Simulation summary

Task: estimate the DFT (PBEsol) result for PtNiSi2 (space group P4mm).
Answer: E_form -0.6 eV per atom

Q: What does MACE-MPA-0 (machine-learned potential) give for the (100) surface plane of dicobalt silicide (Co2Si) (space group Pnma) (t_film = 9.6 Å)?
A: The surface energy γ is 2.3 J m⁻².

Task: estimate the MACE-MPA-0 (machine-learned potential) result for the BaAg2S2(11-20) surface (space group P-3m1) (t_film = 8.6 Å).
Answer: surface energy γ 0.4 J m⁻²

Q: What does r2SCAN+D3(BJ) give for a nanosheet of Nb2SeS3Br4 (space group Cm) (3-layer) (remark: doubtful)?
A: The hole effective mass (harmonic mean over directions) is 3.033 mₑ.

Task: estimate the DFT (LDA) result for the (100) surface of β-Ga2O3 (space group C2/m) (17.9 Å film).
Answer: ionization energy 7.4 eV

Q: What does hybrid DFT (HSE06) give for the Zn4S3Se(11-20) surface (space group P3m1) (t_film = 9.6 Å)?
A: The conduction band minimum below the vacuum level is 3.1 eV.

Q: What does DFT (PBE) give for the (10-10) surface plane of hafnium(III) nitride (HfN) (space group P63/mmc) (t_film = 8.1 Å)?
A: The calculated bandgap energy is 0.0 eV.
When bulk HfN (Fm-3m) is measured, the band gap is 0 eV (a metal, no gap).

Q: What does DFT (PBE) give for the (100) surface of LuZrSb (space group I4/mmm) (8.5 Å film)?
A: The mean nearest-neighbour (NN) spacing is 3.045 Å, the vertical distance between the film's topmost and bottommost nuclei is 6.720 Å and the closest atom–atom distance is 2.994 Å.

Q: What does SevenNet-l3i5 (machine-learned potential) give for MnFe3Co4P4 (space group Pm)?
A: The E_form is -0.6 eV per atom.

Task: estimate the r2SCAN+D3(BJ) result for a bismuth substitutional on tantalum in TaMoS2Se2 (space group P-6m2) (1 out of 4).
Answer: density of states N(E) averaged over approximately E_F ± 0.4 eV 0.229 states/eV per atom

Q: What does DFT (PBEsol) give for the (110) surface of AgNiCuAl (space group P4mm) (6.2 Å film) (remark: doubtful)?
A: The density of states N(E) averaged over approximately E_F ± 0.2 eV is 0.496 states/eV per atom.

Task: estimate the PET-OMAD-S (machine-learned potential) result for Ru2GeSi (space group Pmn21).
Answer: E_form -0.5 eV per atom

Task: estimate the DFT (PBEsol) result for Ag4Br3Cl (space group Pm-3m) (remark: doubtful: it includes the strain energy of another functional's geometry).
Answer: E_form -0.4 eV per atom

Q: What does DFT (PBE) give for InBi2GaO6 (space group R3)?
A: The E_form is -1.4 eV per atom.

Q: What does DFT (r2SCAN) give for Cd3WN4 (space group Pmn21)?
A: The calculated density is 7.749 g cm⁻³, the mean nearest-neighbour (NN) spacing is 2.019 Å, the lattice constant a is 7.018 Å, the unit-cell edge length b is 6.098 Å, the unit cell dimension c is 5.780 Å and the average distance between Cd and its 4 nearest neighbours is 2.265 Å.

Task: estimate the SevenNet-0 (machine-learned potential) result for the (100) surface of CuSnO2 (space group I4mm) (5.8 Å film).
Answer: surface energy γ 0.6 J m⁻²

Task: estimate the PBE+D3(BJ) result for GeSiCSn (space group R3m).
Answer: density of states N(E) averaged over approximately E_F ± 0.4 eV 0.056 states/eV per atom

Task: estimate the DFT (PBEsol) result for HfTiN2 (space group P4/mmm).
Answer: lattice constant a 3.094 Å, unit cell dimension c 4.366 Å, calculated density 10.11 g cm⁻³, mean nearest-neighbour (NN) spacing 2.183 Å and closest atom–atom distance 2.183 Å

Q: What does DFT (PBEsol) give for a neutral vacancy in face-centered cubic elemental ruthenium (27 atoms per supercell, pure elements as reference)?
A: The E_form is 2.8 eV.

Q: What does PET-OMat-S (machine-learned potential) give for the (100) surface of orthorhombic TiNiSi (space group Pnma) (6.2 Å film)?
A: The surface energy γ is 2.5 J m⁻².

Task: estimate the rVV10 result for RuIr2Si6 (space group I4/mmm) (remark: doubtful: it includes the strain energy of another functional's geometry).
Answer: E_form -0.3 eV per atom

Q: What does revPBE give for an antimony substitutional on tin in a sheet of ZrSn2S6 (1 out of 6)?
A: The work function is 6.0 eV.

Task: estimate the DFT (PBEsol) result for Rh2Sn (space group Pnma).
Answer: atomic volume 15 Å^3/atom
As measured, it has a volume of 15.94 Å³/atom (diffraction).

Q: What does DFT (PBE) give for the B2 AlRu(110) surface (t_film = 4.2 Å)?
A: The density of states N(E) averaged over approximately E_F ± 0.2 eV is 1.502 states/eV per atom.

Q: What does DFT (LDA) give for SnGeSe2 (space group Cmc21)?
A: The atomic volume is 25 Å^3/atom.

Q: What does DFT (PBE) give for TaNbMo2As8 (space group P1)?
A: The E_form is -0.4 eV per atom.

Task: estimate the PBE0@PBE result for LaYGa2O6 (space group R32).
Answer: calculated bandgap energy 5.8 eV

Q: What does PET-OMat-S (machine-learned potential) give for Ti3W3Al2C4 (space group P-3m1)?
A: The G_H is 121.1 GPa, the VRH Young's modulus is 298.6 GPa, the c11 is 331.1 GPa, the c12 is 96.82 GPa, the c13 is 119.3 GPa and the c33 is 343.6 GPa.

Q: What does DFT (PBE) give for the Hf2TiMoC4(010) surface (space group C2/m) (t_film = 7.9 Å) (remark: doubtful: it includes the strain energy of another functional's geometry)?
A: The surface energy γ is 3.1 J m⁻².

Task: estimate the LDA (VWN) result for ZrNi2 (space group Fd-3m).
Answer: density of states N(E) averaged over approximately E_F ± 0.4 eV 1.019 states/eV per atom

Q: What does DFT (r2SCAN) give for BaPbTi2O6 (space group I4mm)?
A: The E_form is -3.0 eV per atom.

Q: What does DFT (PBEsol) give for the LiVF4(110) surface (space group I41/a) (t_film = 3.4 Å) (remark: doubtful: differences from other cells or methods may come from unequal k-meshes, smearings or other settings)?
A: The largest atomic spin magnetic moment is 1.454 Bohr magnetons.